Computed values

HSE06 with spin-orbit coupling where it matters, over all directions predicts that MgAs2Br2 (R-3m) has a mean electron mass of 0.36 electron masses.
r2SCAN, without spin-orbit coupling gives ilmenite-type TiSnO₃ (R3̄) a mean electron mass of 1.84 electron masses.
r2SCAN, without spin-orbit coupling, over all directions gives open-framework Si (Si24) a mean electron mass of 0.32 electron masses. When Si (Fd-3m) is measured, the electron mass is 0.26 mₑ (a conductivity mass).
HSE06 with spin-orbit coupling where it matters, over all directions predicts that Y₄C₃ (I4̄3d) has a mean electron mass of 0.33 electron masses.
HSE06 with spin-orbit coupling where it matters, over all directions predicts that HfSn₂S₄ (Pnma) has a mean electron mass of 0.77 electron masses.
r2SCAN, without spin-orbit coupling, over all directions gives KSbO(OH)₄ (P4/m) a mean electron mass of 0.43 electron masses.